Relaxed structures from a DFT study of Ag on Sb's site in Sb2S3 (Pnma)

They can include metastable forms and reference structures, such as a clean host or a free molecule. Learned potentials proposed many of the starting structures, and made any amorphous part.

The host's own cell (Sb2S3), relaxed in HSE06 with the lattice held:
{"group": "Pnma", "cell": {"a": 11.467, "b": 3.841, "c": 11.223}, "sites": [["S", "4c", 0.0488, 0.25, 0.1213], ["S", "4c", 0.1237, 0.75, 0.5627], ["S", "4c", 0.2029, 0.25, 0.8116], ["Sb", "4c", 0.0308, 0.25, 0.6746], ["Sb", "4c", 0.1464, 0.75, 0.966]]}

A periodic cell (1 Ag, 36 S and 23 Sb atoms, charge +2), relaxed in HSE06 with forces of up to 0.14 eV/Å left:
60
Lattice="0 0 -11.2231 0 -11.4668 0 -11.522 0 0" pbc="T T T"
Sb -9.434 -7.07 -10.643
Sb -1.998 -7.081 -10.555
Sb -5.764 -6.859 -10.474
S -9.619 -1.447 -10.183
S -5.788 -1.436 -10.194
S -1.947 -1.446 -10.183
S -9.669 -9.221 -9.556
S -5.734 -9.175 -9.6
S -1.855 -9.273 -9.525
Sb -7.692 -2.51 -8.915
Sb -3.864 -2.488 -8.905
Sb -0.026 -2.477 -8.894
S -7.661 -6.362 -8.822
S -3.87 -6.36 -8.834
Sb -3.958 -8.484 -7.479
S -0.845 -6.341 -7.545
S -7.695 -0.548 -7.376
S -3.86 -0.523 -7.372
S -0.005 -0.511 -7.375
Sb -7.687 -8.359 -7.216
S -9.605 -3.425 -6.601
S -5.765 -3.441 -6.615
S -1.917 -3.373 -6.616
Ag -11.435 -8.131 -6.25
S -2.132 -7.052 -6.178
S -5.719 -7.296 -6.111
S -9.272 -7.097 -5.88
Sb -9.609 -1.171 -5.653
Sb -5.809 -1.204 -5.612
Sb -1.962 -1.141 -5.645
Sb -7.721 -4.527 -4.871
Sb -3.845 -4.502 -4.856
Sb -11.514 -4.461 -4.826
S -7.622 -10.041 -4.609
S -11.424 -9.872 -4.611
S -3.788 -9.896 -4.647
S -7.69 -2.284 -3.897
S -3.848 -2.272 -3.896
S -0.012 -2.242 -3.854
Sb -5.717 -8.859 -3.542
Sb -9.479 -8.903 -3.282
S -5.755 -5.203 -3.174
Sb -1.873 -8.931 -3.119
S -9.594 -5.166 -3.126
S -1.936 -5.197 -3.135
S -1.917 -10.984 -1.83
S -9.534 -10.947 -1.837
S -5.725 -10.751 -1.799
Sb -5.744 -3.256 -1.583
Sb -9.603 -3.205 -1.56
Sb -1.908 -3.243 -1.567
S -11.507 -8.133 -1.122
S -7.727 -8.015 -0.985
S -3.687 -8.016 -0.988
S -11.506 -4.307 -0.338
S -7.663 -4.32 -0.328
S -3.828 -4.339 -0.318
Sb -7.649 -10.372 -0.102
Sb -11.418 -10.328 -0.005
Sb -3.769 -10.344 -0.035

A periodic cell (1 Ag, 36 S and 23 Sb atoms, charge +1, net moment 1 μB), relaxed in HSE06:
60
Lattice="0 0 -11.2231 0 -11.4668 0 -11.522 0 0" pbc="T T T"
Sb -3.776 -10.312 -11.218
Sb -9.448 -7.077 -10.6
Sb -2.009 -7.046 -10.456
Sb -5.766 -6.885 -10.49
S -9.625 -1.446 -10.179
S -5.797 -1.437 -10.174
S -1.944 -1.443 -10.186
S -5.735 -9.182 -9.602
S -1.893 -9.28 -9.514
S -9.674 -9.234 -9.531
Sb -7.697 -2.51 -8.895
Sb -3.866 -2.484 -8.893
Sb -0.03 -2.482 -8.905
S -7.657 -6.353 -8.816
S -3.907 -6.329 -8.826
S -0.798 -6.417 -7.782
Sb -3.92 -8.39 -7.36
S -7.709 -0.542 -7.37
S -3.849 -0.511 -7.373
S -0.008 -0.519 -7.372
Sb -7.661 -8.301 -7.14
S -9.611 -3.426 -6.603
S -5.761 -3.405 -6.638
S -1.929 -3.38 -6.615
Ag -11.354 -8.349 -6.482
S -2.023 -6.981 -6.265
S -5.687 -7.209 -6.045
S -9.272 -7.124 -5.818
Sb -9.614 -1.181 -5.633
Sb -5.806 -1.188 -5.615
Sb -1.951 -1.145 -5.65
Sb -11.519 -4.501 -4.862
Sb -7.717 -4.529 -4.869
Sb -3.857 -4.49 -4.85
S -11.465 -9.964 -4.602
S -7.619 -10.044 -4.601
S -3.812 -9.886 -4.641
S -7.684 -2.271 -3.892
S -3.86 -2.258 -3.881
S -0.012 -2.277 -3.881
Sb -5.729 -8.869 -3.48
Sb -9.533 -8.914 -3.336
Sb -1.845 -8.943 -3.145
S -9.599 -5.162 -3.14
S -5.755 -5.189 -3.142
S -1.931 -5.19 -3.148
S -1.925 -10.977 -1.823
S -9.537 -10.949 -1.83
S -5.746 -10.773 -1.79
Sb -9.605 -3.203 -1.567
Sb -5.747 -3.243 -1.588
Sb -1.903 -3.239 -1.575
S -11.511 -8.129 -1.119
S -7.766 -8.015 -0.971
S -3.69 -8.016 -0.971
S -11.505 -4.301 -0.339
S -7.676 -4.306 -0.332
S -3.819 -4.314 -0.321
Sb -7.643 -10.364 -0.086
Sb -11.419 -10.331 -0.043

A periodic cell (1 Ag, 36 S and 23 Sb atoms), relaxed in HSE06 with forces of up to 0.10 eV/Å left:
60
Lattice="0 0 -11.2231 0 -11.4668 0 -11.522 0 0" pbc="T T T"
Sb -3.861 -10.211 -11.154
Sb -1.973 -6.844 -10.568
Sb -5.872 -6.878 -10.435
Sb -9.617 -7.057 -10.287
S -5.807 -1.434 -10.157
S -1.948 -1.428 -10.16
S -9.629 -1.466 -10.146
S -2.015 -9.115 -9.605
S -5.662 -9.136 -9.481
S -9.775 -9.221 -9.262
Sb -7.707 -2.526 -8.897
Sb -3.872 -2.477 -8.893
Sb -0.053 -2.51 -8.883
S -3.9 -6.19 -8.841
S -7.639 -6.31 -8.665
S -0.557 -6.113 -8.519
Sb -3.69 -8.205 -7.477
S -3.864 -0.508 -7.356
S -7.698 -0.567 -7.347
S -0.016 -0.527 -7.346
Ag -11.043 -9.012 -6.979
Sb -7.539 -8.293 -6.995
S -1.313 -7.114 -6.871
S -9.616 -3.443 -6.602
S -5.754 -3.428 -6.605
S -1.932 -3.385 -6.61
S -5.563 -7.187 -5.945
S -9.317 -7.211 -5.765
Sb -9.612 -1.207 -5.591
Sb -5.803 -1.196 -5.621
Sb -1.939 -1.159 -5.627
Sb -7.767 -4.583 -4.88
Sb -3.929 -4.532 -4.869
Sb -0.053 -4.543 -4.876
S -7.667 -10.071 -4.583
S -11.473 -9.999 -4.558
S -3.835 -9.958 -4.47
S -7.712 -2.307 -3.889
S -3.854 -2.304 -3.875
S -0.023 -2.307 -3.893
Sb -9.564 -8.823 -3.501
Sb -5.755 -8.899 -3.328
Sb -1.919 -8.965 -3.104
S -9.623 -5.183 -3.137
S -5.771 -5.184 -3.135
S -1.924 -5.223 -3.142
S -1.861 -10.962 -1.737
S -9.601 -10.894 -1.747
S -5.922 -10.847 -1.729
Sb -9.603 -3.223 -1.571
Sb -5.764 -3.206 -1.608
Sb -1.912 -3.248 -1.604
S -3.881 -8.079 -1.141
S -11.503 -8.031 -0.957
S -7.886 -7.965 -0.759
S -11.521 -4.306 -0.313
S -7.669 -4.298 -0.335
S -3.842 -4.27 -0.344
Sb -7.775 -10.354 -0.076
Sb -11.487 -10.29 -0.018

A periodic cell (1 Ag, 36 S and 23 Sb atoms, charge -1, net moment 1 μB), relaxed in HSE06:
60
Lattice="0 0 -11.2231 0 -11.4668 0 -11.522 0 0" pbc="T T T"
Sb -5.776 -6.996 -10.548
Sb -9.681 -6.97 -10.351
Sb -1.887 -6.979 -10.361
S -9.622 -1.471 -10.169
S -1.943 -1.469 -10.168
S -5.778 -1.467 -10.144
S -9.629 -9.266 -9.565
S -1.94 -9.268 -9.552
S -5.789 -9.246 -9.602
Sb -7.696 -2.544 -8.897
Sb -3.862 -2.548 -8.904
Sb -0.017 -2.532 -8.912
S -7.698 -6.337 -8.768
S -3.872 -6.33 -8.781
S -0.024 -6.427 -8.652
S -7.706 -0.559 -7.382
S -3.83 -0.565 -7.38
S -0.007 -0.556 -7.39
Sb -7.685 -8.269 -7.133
Sb -3.863 -8.255 -7.128
Ag -0.021 -7.861 -6.583
S -9.603 -3.423 -6.598
S -5.764 -3.413 -6.641
S -1.915 -3.426 -6.592
S -5.778 -7.178 -5.966
S -9.314 -7.116 -5.777
S -2.247 -7.073 -5.783
Sb -9.592 -1.161 -5.659
Sb -1.942 -1.161 -5.658
Sb -5.764 -1.201 -5.608
Sb -11.503 -4.51 -4.854
Sb -7.681 -4.542 -4.866
Sb -3.805 -4.541 -4.868
S -0.028 -9.739 -4.754
S -7.704 -10.044 -4.575
S -3.876 -10.048 -4.585
S -11.521 -2.285 -3.875
S -7.671 -2.27 -3.904
S -3.853 -2.265 -3.906
Sb -5.792 -9.014 -3.267
Sb -9.581 -8.883 -3.322
Sb -2.002 -8.895 -3.325
S -5.754 -5.189 -3.124
S -9.579 -5.146 -3.131
S -1.922 -5.145 -3.135
S -9.664 -10.931 -1.875
S -1.925 -10.934 -1.867
S -5.785 -10.983 -1.79
Sb -9.574 -3.172 -1.583
Sb -5.742 -3.222 -1.598
Sb -1.908 -3.171 -1.585
S -7.712 -8.072 -1.064
S -0.029 -8.052 -1.066
S -3.86 -8.063 -1.04
S -11.501 -4.261 -0.374
S -7.662 -4.278 -0.34
S -3.813 -4.285 -0.344
Sb -7.767 -10.294 -0.057
Sb -0.039 -10.288 -0.108
Sb -3.839 -10.294 -0.039

A periodic cell (1 Ag, 36 S and 23 Sb atoms, charge -2), relaxed in HSE06:
60
Lattice="0 0 -11.2231 0 -11.4668 0 -11.522 0 0" pbc="T T T"
Sb -5.784 -7.005 -10.515
Sb -9.699 -6.952 -10.426
Sb -1.873 -6.952 -10.431
S -9.657 -1.474 -10.147
S -5.807 -1.467 -10.1
S -1.966 -1.471 -10.14
S -5.796 -9.254 -9.595
S -9.614 -9.243 -9.604
S -1.98 -9.242 -9.595
Sb -3.897 -2.553 -8.86
Sb -7.721 -2.547 -8.86
Sb -0.047 -2.546 -8.905
S -0.033 -6.413 -8.791
S -7.72 -6.32 -8.773
S -3.873 -6.306 -8.784
S -7.755 -0.563 -7.355
S -0.035 -0.58 -7.364
S -3.85 -0.57 -7.349
Sb -7.72 -8.208 -7.08
Sb -3.856 -8.197 -7.088
Ag -0.045 -7.904 -6.68
S -9.635 -3.445 -6.561
S -5.8 -3.405 -6.648
S -1.942 -3.443 -6.558
S -5.786 -7.148 -5.935
S -9.325 -7.07 -5.704
S -2.264 -7.042 -5.708
Sb -9.638 -1.166 -5.63
Sb -5.804 -1.218 -5.573
Sb -1.977 -1.169 -5.617
Sb -7.733 -4.577 -4.838
Sb -3.826 -4.578 -4.839
Sb -0.018 -4.528 -4.846
S -0.039 -9.897 -4.749
S -7.743 -10.061 -4.586
S -3.869 -10.067 -4.594
S -7.69 -2.28 -3.877
S -3.892 -2.27 -3.884
S -0.031 -2.3 -3.857
Sb -1.984 -8.955 -3.381
Sb -9.627 -8.931 -3.39
Sb -5.806 -9.029 -3.213
S -5.778 -5.212 -3.078
S -9.605 -5.138 -3.101
S -1.963 -5.135 -3.104
S -9.678 -10.955 -1.853
S -5.8 -11.036 -1.815
S -1.926 -10.963 -1.846
Sb -5.772 -3.221 -1.6
Sb -9.593 -3.146 -1.572
Sb -1.948 -3.143 -1.572
S -7.678 -8.111 -1.12
S -3.918 -8.106 -1.113
S -0.04 -8.049 -1.052
S -0.01 -4.235 -0.376
S -7.694 -4.26 -0.325
S -3.84 -4.257 -0.324
Sb -7.781 -10.305 -0.069
Sb -0.043 -10.298 -0.108
Sb -3.841 -10.293 -0.043

A periodic cell (1 Ag, 36 S and 23 Sb atoms, charge -3, net moment 1 μB), relaxed in HSE06:
60
Lattice="0 0 -11.2231 0 -11.4668 0 -11.522 0 0" pbc="T T T"
Sb -5.752 -7.046 -10.583
Sb -9.665 -6.887 -10.45
Sb -1.899 -6.93 -10.492
S -2.211 -1.395 -10.351
S -9.588 -1.404 -10.239
S -5.842 -1.459 -10.136
S -9.647 -9.177 -9.598
S -1.931 -9.218 -9.596
S -5.802 -9.208 -9.517
Sb -11.314 -2.75 -9.048
Sb -3.893 -2.57 -9.043
S -0.045 -6.22 -8.912
Sb -7.768 -2.551 -8.943
S -7.769 -6.296 -8.758
S -3.807 -6.321 -8.781
S -11.445 -0.719 -7.414
S -7.766 -0.593 -7.388
S -3.818 -0.623 -7.399
Sb -3.83 -8.243 -7.157
Sb -7.722 -8.228 -7.146
Ag -0.005 -7.29 -6.652
S -5.822 -3.475 -6.636
S -1.88 -3.523 -6.574
S -9.562 -3.52 -6.444
S -5.768 -7.208 -5.988
S -2.263 -7.149 -5.662
Sb -9.606 -1.188 -5.669
Sb -1.884 -1.23 -5.737
S -9.287 -7.141 -5.637
Sb -5.702 -1.276 -5.631
Sb -7.718 -4.574 -4.829
Sb -3.781 -4.595 -4.814
Sb -0.032 -4.525 -4.748
S -7.734 -10.106 -4.579
S -3.87 -10.126 -4.578
S -0.036 -9.989 -4.633
S -3.863 -2.263 -3.944
S -7.61 -2.328 -3.779
S -0.02 -2.272 -3.826
Sb -9.625 -8.956 -3.387
Sb -1.977 -8.965 -3.381
Sb -5.796 -9.076 -3.259
S -9.604 -5.158 -3.048
S -5.687 -5.25 -3.043
S -1.96 -5.101 -3.048
S -9.603 -10.95 -1.79
S -5.804 -11.044 -1.786
S -1.957 -10.952 -1.785
Sb -5.746 -3.227 -1.651
Sb -9.551 -3.092 -1.661
Sb -1.994 -3.023 -1.456
S -7.639 -8.084 -1.083
S -3.928 -8.084 -1.085
S -0.023 -8.051 -1.076
S -7.675 -4.231 -0.362
S -11.519 -4.132 -0.372
S -3.811 -4.296 -0.279
Sb -7.727 -10.297 -0.052
Sb -11.507 -10.254 -0.038
Sb -3.768 -10.336 -0.034

A periodic cell (1 Ag, 36 S and 23 Sb atoms, charge -4), relaxed in HSE06:
60
Lattice="0 0 -11.2231 0 -11.4668 0 -11.522 0 0" pbc="T T T"
Sb -3.77 -10.457 -11.197
Sb -7.71 -10.329 -11.211
Sb 0.001 -10.274 -11.203
Sb -5.715 -7.071 -10.558
Sb -1.925 -6.966 -10.521
Sb -9.625 -6.912 -10.422
S -2.107 -1.345 -10.403
S -9.573 -1.386 -10.273
S -5.765 -1.441 -10.255
S -9.651 -9.195 -9.541
S -5.795 -9.223 -9.472
S -1.897 -9.209 -9.547
Sb -10.999 -3.306 -9.393
Sb -8.093 -3.13 -9.351
Sb -3.861 -2.485 -9.216
S -0.039 -6.218 -8.912
S -3.79 -6.313 -8.767
S -7.775 -6.325 -8.704
S -7.762 -0.617 -7.377
S -3.823 -0.562 -7.435
S -0.035 -0.61 -7.407
Sb -7.714 -8.262 -7.067
Sb -3.814 -8.226 -7.119
Ag -11.509 -7.25 -6.634
S -5.721 -3.458 -6.532
S -1.938 -3.484 -6.432
S -9.657 -3.445 -6.432
S -5.759 -7.186 -5.959
Sb -5.909 -1.173 -5.775
Sb -9.673 -1.066 -5.794
Sb -1.899 -1.098 -5.834
S -2.247 -7.11 -5.659
S -9.283 -7.148 -5.601
Sb -7.656 -4.517 -4.827
Sb -0.031 -4.471 -4.799
Sb -3.81 -4.517 -4.748
S -0.041 -9.916 -4.562
S -7.699 -10.054 -4.512
S -3.869 -10.068 -4.536
S -7.645 -2.267 -3.817
S -0.009 -2.286 -3.708
S -3.867 -2.313 -3.645
Sb -9.618 -8.925 -3.307
Sb -1.982 -8.908 -3.329
Sb -5.776 -9.024 -3.202
S -9.551 -5.137 -3.079
S -5.823 -5.213 -2.993
S -1.913 -5.152 -3.004
S -5.78 -11.016 -1.753
S -9.587 -10.938 -1.756
S -1.954 -10.92 -1.768
Sb -9.584 -3.029 -1.816
Sb -2.029 -3.015 -1.653
Sb -5.718 -3.123 -1.623
S -7.629 -8.102 -1.024
S -3.912 -8.102 -0.996
S -0.015 -8.065 -1.031
S -11.419 -4.257 -0.465
S -7.741 -4.307 -0.354
S -3.844 -4.254 -0.344

The host's own cell (Sb2S3), relaxed in DD-RSH-CAM with the lattice held:
{"group": "Pnma", "cell": {"a": 11.467, "b": 3.841, "c": 11.223}, "sites": [["S", "4c", 0.049, 0.25, 0.1214], ["S", "4c", 0.1238, 0.75, 0.5623], ["S", "4c", 0.203, 0.25, 0.8114], ["Sb", "4c", 0.0305, 0.25, 0.6745], ["Sb", "4c", 0.1465, 0.75, 0.966]]}

A periodic cell (1 Ag, 36 S and 23 Sb atoms, charge +2), relaxed in DD-RSH-CAM with forces of up to 0.10 eV/Å left:
60
Lattice="0 0 -11.2231 0 -11.4668 0 -11.522 0 0" pbc="T T T"
Sb -9.437 -7.07 -10.64
Sb -1.995 -7.074 -10.546
Sb -5.764 -6.863 -10.48
S -9.622 -1.451 -10.182
S -5.79 -1.436 -10.2
S -1.946 -1.449 -10.183
S -9.666 -9.225 -9.555
S -5.737 -9.179 -9.595
S -1.854 -9.273 -9.524
Sb -7.691 -2.515 -8.916
Sb -3.867 -2.492 -8.907
Sb -0.027 -2.485 -8.892
S -7.661 -6.354 -8.823
S -3.874 -6.353 -8.836
S -0.867 -6.334 -7.554
Sb -3.944 -8.472 -7.468
S -7.693 -0.549 -7.378
S -3.862 -0.525 -7.372
S -0.006 -0.515 -7.374
Sb -7.685 -8.345 -7.207
S -5.765 -3.45 -6.611
S -9.602 -3.429 -6.599
S -1.919 -3.376 -6.615
Ag -11.419 -8.159 -6.282
S -2.139 -7.027 -6.173
S -5.713 -7.288 -6.104
S -9.253 -7.071 -5.865
Sb -9.609 -1.167 -5.65
Sb -5.809 -1.202 -5.611
Sb -1.963 -1.138 -5.64
Sb -7.726 -4.531 -4.87
Sb -3.84 -4.504 -4.858
Sb -11.514 -4.468 -4.83
S -3.785 -9.902 -4.653
S -7.622 -10.045 -4.617
S -11.427 -9.899 -4.602
S -7.692 -2.282 -3.895
S -3.851 -2.27 -3.894
S -0.013 -2.243 -3.856
Sb -5.716 -8.86 -3.548
Sb -9.487 -8.907 -3.289
S -5.757 -5.206 -3.176
Sb -1.867 -8.934 -3.126
S -9.591 -5.164 -3.121
S -1.939 -5.197 -3.134
S -9.532 -10.952 -1.836
S -1.92 -10.985 -1.828
S -5.726 -10.754 -1.801
Sb -5.745 -3.25 -1.583
Sb -9.604 -3.196 -1.558
Sb -1.909 -3.236 -1.566
S -11.507 -8.131 -1.124
S -7.729 -8.013 -0.99
S -3.686 -8.012 -0.989
S -11.506 -4.308 -0.339
S -7.663 -4.318 -0.326
S -3.829 -4.34 -0.318
Sb -7.649 -10.37 -0.098
Sb -11.418 -10.331 -0.007
Sb -3.772 -10.341 -0.031

A periodic cell (1 Ag, 36 S and 23 Sb atoms, charge +1, net moment 1 μB), relaxed in DD-RSH-CAM with forces of up to 0.10 eV/Å left:
60
Lattice="0 0 -11.2231 0 -11.4668 0 -11.522 0 0" pbc="T T T"
Sb -3.781 -10.312 -11.214
Sb -9.45 -7.075 -10.6
Sb -2.009 -7.039 -10.456
Sb -5.767 -6.884 -10.495
S -9.626 -1.447 -10.181
S -5.799 -1.437 -10.178
S -1.945 -1.442 -10.188
S -5.738 -9.183 -9.597
S -1.893 -9.279 -9.515
S -9.666 -9.238 -9.532
Sb -7.697 -2.513 -8.895
Sb -3.868 -2.486 -8.893
Sb -0.031 -2.486 -8.905
S -7.659 -6.35 -8.814
S -3.909 -6.324 -8.826
S -0.818 -6.401 -7.785
Sb -3.915 -8.385 -7.358
S -7.71 -0.54 -7.373
S -3.85 -0.508 -7.373
S -0.008 -0.518 -7.372
Sb -7.661 -8.297 -7.133
S -9.61 -3.428 -6.602
S -5.759 -3.408 -6.637
S -1.929 -3.38 -6.615
Ag -11.343 -8.393 -6.524
S -2.02 -6.964 -6.267
S -5.684 -7.205 -6.039
S -9.269 -7.117 -5.807
Sb -9.613 -1.179 -5.629
Sb -5.808 -1.184 -5.615
Sb -1.951 -1.142 -5.647
Sb -11.518 -4.503 -4.861
Sb -7.718 -4.533 -4.869
Sb -3.853 -4.492 -4.85
S -11.468 -9.984 -4.588
S -7.617 -10.046 -4.606
S -3.808 -9.887 -4.646
S -7.685 -2.269 -3.889
S -3.862 -2.253 -3.881
S -0.012 -2.274 -3.881
Sb -5.727 -8.866 -3.485
Sb -9.537 -8.914 -3.341
Sb -1.842 -8.946 -3.143
S -9.599 -5.162 -3.136
S -5.754 -5.192 -3.141
S -1.929 -5.196 -3.145
S -9.534 -10.952 -1.828
S -1.927 -10.981 -1.817
S -5.746 -10.773 -1.793
Sb -9.603 -3.197 -1.565
Sb -5.745 -3.241 -1.588
Sb -1.903 -3.236 -1.576
S -11.511 -8.127 -1.119
S -7.763 -8.014 -0.973
S -3.693 -8.014 -0.972
S -11.505 -4.301 -0.338
S -7.674 -4.307 -0.327
S -3.817 -4.315 -0.317
Sb -7.643 -10.365 -0.083
Sb -11.419 -10.334 -0.041

A periodic cell (1 Ag, 36 S and 23 Sb atoms), relaxed in DD-RSH-CAM:
60
Lattice="0 0 -11.2231 0 -11.4668 0 -11.522 0 0" pbc="T T T"
Sb -3.863 -10.209 -11.144
Sb -1.964 -6.841 -10.537
Sb -5.86 -6.876 -10.435
Sb -9.593 -7.064 -10.323
S -5.804 -1.435 -10.159
S -1.947 -1.423 -10.163
S -9.625 -1.465 -10.146
S -2.011 -9.115 -9.581
S -5.668 -9.138 -9.481
S -9.752 -9.23 -9.29
Sb -7.704 -2.535 -8.896
Sb -3.869 -2.48 -8.896
Sb -0.052 -2.514 -8.893
S -3.91 -6.186 -8.833
S -7.635 -6.306 -8.674
S -0.565 -6.103 -8.481
Sb -3.697 -8.204 -7.46
S -3.86 -0.508 -7.355
S -7.694 -0.57 -7.348
S -0.016 -0.526 -7.346
Ag -11.114 -9.062 -7.018
Sb -7.544 -8.289 -7.008
S -1.343 -7.089 -6.837
S -9.614 -3.443 -6.605
S -5.752 -3.427 -6.605
S -1.928 -3.38 -6.609
S -5.581 -7.18 -5.94
S -9.35 -7.225 -5.788
Sb -9.607 -1.207 -5.582
Sb -5.799 -1.19 -5.618
Sb -1.936 -1.152 -5.618
Sb -7.768 -4.587 -4.881
Sb -3.926 -4.534 -4.875
Sb -0.053 -4.546 -4.879
S -7.664 -10.071 -4.597
S -11.482 -10.006 -4.552
S -3.828 -9.951 -4.476
S -7.71 -2.309 -3.886
S -3.851 -2.305 -3.87
S -0.021 -2.306 -3.888
Sb -9.564 -8.808 -3.541
Sb -5.75 -8.899 -3.325
Sb -1.913 -8.958 -3.1
S -9.622 -5.183 -3.133
S -5.767 -5.18 -3.135
S -1.921 -5.221 -3.14
S -1.866 -10.961 -1.736
S -9.597 -10.895 -1.746
S -5.918 -10.848 -1.728
Sb -9.599 -3.219 -1.567
Sb -5.762 -3.203 -1.604
Sb -1.909 -3.245 -1.6
S -3.873 -8.073 -1.137
S -11.507 -8.032 -0.96
S -7.876 -7.969 -0.777
S -11.517 -4.305 -0.306
S -7.667 -4.297 -0.329
S -3.839 -4.269 -0.339
Sb -7.779 -10.363 -0.068
Sb -11.477 -10.301 -0.028

A periodic cell (1 Ag, 36 S and 23 Sb atoms, charge -1, net moment 1 μB), relaxed in DD-RSH-CAM:
60
Lattice="0 0 -11.2231 0 -11.4668 0 -11.522 0 0" pbc="T T T"
Sb -5.776 -6.994 -10.548
Sb -9.678 -6.966 -10.363
Sb -1.891 -6.977 -10.372
S -9.623 -1.469 -10.17
S -1.944 -1.468 -10.169
S -5.779 -1.464 -10.147
S -9.63 -9.264 -9.567
S -1.94 -9.267 -9.553
S -5.788 -9.247 -9.599
Sb -3.863 -2.552 -8.904
Sb -7.696 -2.548 -8.897
Sb -0.018 -2.538 -8.912
S -7.701 -6.331 -8.768
S -3.87 -6.325 -8.78
S -0.025 -6.416 -8.679
S -7.707 -0.557 -7.384
S -3.829 -0.564 -7.382
S -0.007 -0.556 -7.391
Sb -7.689 -8.266 -7.127
Sb -3.859 -8.251 -7.12
Ag -0.022 -7.893 -6.607
S -9.603 -3.426 -6.598
S -5.764 -3.415 -6.643
S -1.915 -3.43 -6.593
S -5.78 -7.174 -5.963
S -9.309 -7.11 -5.761
S -2.254 -7.063 -5.767
Sb -9.593 -1.16 -5.657
Sb -1.942 -1.161 -5.656
Sb -5.765 -1.199 -5.608
Sb -11.503 -4.511 -4.854
Sb -7.682 -4.542 -4.866
Sb -3.804 -4.543 -4.868
S -0.025 -9.772 -4.738
S -3.874 -10.052 -4.589
S -7.703 -10.048 -4.578
S -7.671 -2.265 -3.902
S -3.854 -2.26 -3.904
S 0.001 -2.282 -3.874
Sb -5.791 -9.011 -3.269
Sb -9.583 -8.885 -3.327
Sb -1.997 -8.897 -3.331
S -5.755 -5.191 -3.121
S -9.578 -5.144 -3.128
S -1.923 -5.144 -3.131
S -9.661 -10.933 -1.872
S -1.928 -10.936 -1.863
S -5.785 -10.983 -1.788
Sb -9.572 -3.165 -1.582
Sb -5.74 -3.218 -1.597
Sb -1.908 -3.164 -1.584
S -7.709 -8.072 -1.068
S -0.029 -8.048 -1.068
S -3.863 -8.061 -1.042
S -11.499 -4.259 -0.375
S -7.66 -4.278 -0.336
S -3.811 -4.287 -0.34
Sb -7.766 -10.296 -0.053
Sb -0.039 -10.289 -0.108
Sb -3.84 -10.296 -0.036

A periodic cell (1 Ag, 36 S and 23 Sb atoms, charge -2), relaxed in DD-RSH-CAM:
60
Lattice="0 0 -11.2231 0 -11.4668 0 -11.522 0 0" pbc="T T T"
Sb -5.785 -7.003 -10.516
Sb -9.694 -6.947 -10.432
Sb -1.876 -6.947 -10.438
S -9.657 -1.471 -10.151
S -5.808 -1.465 -10.102
S -1.967 -1.469 -10.143
S -5.796 -9.256 -9.592
S -9.617 -9.242 -9.604
S -1.979 -9.239 -9.593
Sb -7.723 -2.551 -8.861
Sb -3.898 -2.557 -8.861
Sb -0.047 -2.549 -8.907
S -0.033 -6.39 -8.809
S -7.719 -6.311 -8.77
S -3.873 -6.301 -8.782
S -7.756 -0.561 -7.357
S -3.849 -0.568 -7.352
S -0.035 -0.577 -7.365
Sb -7.717 -8.208 -7.08
Sb -3.858 -8.197 -7.086
Ag -0.044 -7.946 -6.71
S -5.801 -3.406 -6.651
S -9.636 -3.447 -6.562
S -1.941 -3.446 -6.558
S -5.786 -7.144 -5.93
S -9.323 -7.071 -5.698
S -2.264 -7.043 -5.702
Sb -9.638 -1.165 -5.629
Sb -5.804 -1.215 -5.576
Sb -1.977 -1.168 -5.617
Sb -7.732 -4.578 -4.838
Sb -3.827 -4.578 -4.84
Sb -0.017 -4.528 -4.845
S -0.038 -9.917 -4.735
S -7.743 -10.063 -4.589
S -3.869 -10.07 -4.597
S -7.69 -2.276 -3.876
S -3.893 -2.266 -3.883
S -0.031 -2.297 -3.855
Sb -1.984 -8.955 -3.38
Sb -9.627 -8.931 -3.388
Sb -5.806 -9.027 -3.213
S -5.778 -5.214 -3.073
S -9.605 -5.138 -3.099
S -1.963 -5.136 -3.102
S -9.675 -10.957 -1.849
S -5.8 -11.038 -1.813
S -1.929 -10.967 -1.842
Sb -5.771 -3.218 -1.597
Sb -9.591 -3.14 -1.571
Sb -1.948 -3.138 -1.572
S -7.676 -8.11 -1.121
S -3.92 -8.105 -1.113
S -0.04 -8.044 -1.051
S -0.009 -4.233 -0.376
S -7.693 -4.262 -0.321
S -3.838 -4.259 -0.319
Sb -7.78 -10.308 -0.064
Sb -0.045 -10.299 -0.105
Sb -3.841 -10.297 -0.039

A periodic cell (1 Ag, 36 S and 23 Sb atoms, charge -3, net moment 1 μB), relaxed in DD-RSH-CAM:
60
Lattice="0 0 -11.2231 0 -11.4668 0 -11.522 0 0" pbc="T T T"
Sb -5.736 -7.035 -10.626
Sb -1.879 -6.909 -10.465
Sb -9.677 -6.858 -10.41
S -2.23 -1.363 -10.366
S -9.594 -1.38 -10.23
S -5.838 -1.431 -10.115
S -9.658 -9.167 -9.596
S -1.924 -9.212 -9.582
S -5.82 -9.186 -9.536
Sb -11.313 -2.723 -9.019
Sb -3.89 -2.565 -9.032
Sb -7.764 -2.526 -8.933
S -3.811 -6.304 -8.786
S -0.05 -6.278 -8.835
S -7.798 -6.256 -8.749
S -11.435 -0.697 -7.399
S -7.764 -0.575 -7.368
S -3.795 -0.623 -7.375
Sb -3.858 -8.225 -7.157
Sb -7.742 -8.189 -7.142
Ag -0.029 -7.881 -6.787
S -5.828 -3.474 -6.626
S -1.86 -3.533 -6.569
S -9.557 -3.52 -6.444
S -5.784 -7.176 -5.981
S -9.338 -7.102 -5.678
S -2.256 -7.139 -5.707
Sb -9.576 -1.183 -5.653
Sb -1.864 -1.245 -5.716
Sb -5.668 -1.286 -5.592
Sb -7.732 -4.57 -4.86
Sb -3.783 -4.625 -4.788
Sb -0.044 -4.564 -4.758
S -0.048 -9.915 -4.7
S -7.743 -10.08 -4.592
S -3.888 -10.124 -4.591
S -3.851 -2.27 -3.945
S -7.61 -2.33 -3.774
S -0.01 -2.311 -3.822
Sb -9.617 -8.917 -3.397
Sb -2.003 -8.939 -3.402
Sb -5.802 -9.062 -3.256
S -5.67 -5.254 -3.029
S -9.602 -5.168 -3.039
S -1.959 -5.108 -3.04
S -5.809 -11.042 -1.798
S -9.617 -10.934 -1.817
S -1.952 -10.944 -1.811
Sb -9.559 -3.095 -1.682
Sb -5.747 -3.232 -1.637
Sb -1.989 -2.997 -1.418
S -7.647 -8.074 -1.099
S -3.927 -8.055 -1.08
S -0.03 -8.039 -1.08
S -7.67 -4.217 -0.354
S -0.001 -4.124 -0.346
S -3.803 -4.284 -0.249
Sb -7.699 -10.298 -0.083
Sb -3.717 -10.33 -0.037
Sb -11.469 -10.235 -0.03
